Computed values

rhombohedral AsP3 in R3m, No. 160, biaxial ε∥ = -2.25%, (0001) plane; HSE06+D3(BJ); calculated smallest direct gap 2.003 eV
trigonal Ti2ScCaBa2O9 in P-3m1, No. 164; DFT-r2SCAN; volume 12.9 Å³/atom
trigonal MnV2 in P-3m1, No. 164; DFT-r2SCAN; density 7.169 g/cm³; mean distance to the nearest neighbour 2.486 Å; lattice constant a 4.097 Å; lattice constant c 4.998 Å; mean distance from the Mn site to its 8 nearest neighbours 2.502 Å
rhombohedral YRbO2 in R-3m, No. 166, +2.25% [11-20]/[1-100] shear strain; DFT-PBEsol (remark: doubtful); hole mass (harmonic mean over directions) 1.051 m_e
monoclinic In2Sc2P3F3 in C2, No. 5, [010] axis strained uniaxially by -1.5%; DFT-r2SCAN; volume 20.3 Å³/atom
orthorhombic Na2O (sodium oxide) in Pnma, No. 62; DFT-r2SCAN; formation energy -1.35 eV/atom; vs measured: Na2O (Fm-3m): formation enthalpy -414.22 kJ/mol (298.15 K)
monoclinic C3H5N3O4 in Cc, No. 9, at a pressure of 6 GPa; HSE06+BSE; binding energy of the lowest direct exciton 3.435 eV; energy of the lowest bright exciton 3.849 eV
tetragonal RhTi2 in I4/mmm, No. 139, [001] axis strained uniaxially by -3%; SevenNet-l3i5 (machine-learned potential); energy relative to the unstrained cell 3.084 meV/atom; uniaxial stress, positive in tension -2.149 GPa
trigonal Ga3B3As4Bi2 in P3m1, No. 156, [11-20] axis strained uniaxially by +3%; PET-OMAD-S (machine-learned potential); energy relative to the unstrained cell 6.039 meV/atom; uniaxial stress, positive in tension 3.128 GPa
Co2NiCu in P4mm; EAM (force field); shear modulus (Hill average) 67.72 GPa; Young's modulus (Hill average) 178.0 GPa; elastic constant C11 278.6 GPa; elastic constant C12 68.09 GPa; elastic constant C13 134.5 GPa; elastic constant C33 205.1 GPa
hexagonal Xe (xenon) in P63/mmc, No. 194, at a pressure of 4 GPa; r2SCAN+rVV10; enthalpy relative to the fcc structure -0.19 meV/atom
triclinic Ga2MnS2Se2 in P1, No. 1; evGW0@r2SCAN; calculated band gap 3.10 eV
Y9In3O2 in P-3m1; MACE-MPA-0 (machine-learned potential); bulk modulus 63 GPa
tetragonal BaLi2GeO4 in I-42m, No. 121; DFT-PBEsol; elastic constant C33 116.5 GPa; elastic constant C44 30.84 GPa; Poisson's ratio (Hill average) 0.312; longitudinal speed of sound in a polycrystal 5.324 km/s; transverse speed of sound in a polycrystal 2.780 km/s; elastic Debye temperature 395.9 K
tetragonal AlNi2AgTe4 in I-42m, No. 121; DFT-r2SCAN; formation energy -0.18 eV/atom
rhombohedral CuCrS2 (copper chromium disulfide) in R3m, No. 160; MACE-MPA-0 (machine-learned potential); formation energy -0.39 eV/atom
β-silver gallium oxide; DFT-r2SCAN (remark: doubtful); hole mass (harmonic mean over directions) 5.316 m_e
trigonal Zn5Cd3S6Te2 in P3m1, No. 156; Stillinger-Weber (force field); shear modulus (Hill average) 37.64 GPa; Young's modulus (Hill average) 98.62 GPa; elastic constant C11 154.7 GPa; elastic constant C12 67.48 GPa; elastic constant C13 52.85 GPa; elastic constant C33 128.3 GPa
cubic Ca2Ta2O7 (calcium pyrotantalate) in Fd-3m, No. 227, biaxial ε∥ = +2%, (001) plane; PET-OMAD-S (machine-learned potential); energy relative to the unstrained cell 9.009 meV/atom; mean in-plane stress, positive in tension 5.505 GPa
rhombohedral Zr4N3 in R3m, No. 160; DFT (LDA) (remark: doubtful: the average over energy may be far from the value at the Fermi level itself, and can even change the other way); density of states within about 0.2 eV of the Fermi level 0.637 states/eV per atom
hematophanite-type Fe3Pb4O8Br, at a pressure of 3 GPa; BEEF-vdW; net magnetic moment 0.72 μB/atom
trigonal CoRh5 in P-3m1, No. 164, under biaxial strain of +1% in the (0001) plane, other dimensions fixed; BEEF-vdW; calculated band gap 0.00 eV
rhombohedral In5AsAlP7 in R3m, No. 160, under biaxial strain of -3% in the (0001) plane, other dimensions fixed; PET-OMat-S (machine-learned potential); energy relative to the unstrained cell 22.55 meV/atom; mean in-plane stress, positive in tension -5.098 GPa
orthorhombic ordered NiGe0.5Si0.5 in Pmc21, No. 26; WC (remark: doubtful); density of states within about 0.2 eV of the Fermi level 0.268 states/eV per atom
rhombohedral BiLuBa2O6 in R-3, No. 148; BEEF-vdW; formation energy -2.53 eV/atom
MgTe in P63/mmc, at 4 GPa; HSE12; onset of strong absorption (10 per μm) 4.180 eV; reflectance at 589 nm 18.80 %; refractive index at 589 nm 2.531; extinction coefficient at 589 nm 0.001; refractive index at 193 nm 2.203; extinction coefficient at 193 nm 2.587
tetragonal Sn2Pd2Y in I4/mmm, No. 139, constrained to the YPd2Ge2 lattice; DFT (LDA); density of states within about 0.2 eV of the Fermi level 0.431 states/eV per atom
tetragonal NbHfPb2O6 in I4/mmm, No. 139; DFT-PBEsol; density of states within about 0.4 eV of the Fermi level 0.376 states/eV per atom
Rb2AgLaCl6 in Fm-3m, on the lattice of Cs2AgLaCl6; HSE06@PBE; calculated band gap 4.86 eV
monoclinic MoSr3O6 in P21/c, No. 14, under biaxial strain of +2% in the (100) plane, other dimensions fixed; DFT-r2SCAN (remark: doubtful); hole mass (harmonic mean over directions) 4.385 m_e
TiRh3 in P63/mmc; DFT-PBEsol; volume 13.8 Å³/atom; vs measured: TiRh3 (Pm-3m): volume 13.96 Å³/atom (diffraction)
C10H4Cl2N4S4 in P21/c; rVV10; volume 13.8 Å³/atom; vs measured: volume 14.43 Å³/atom (293 K, diffraction)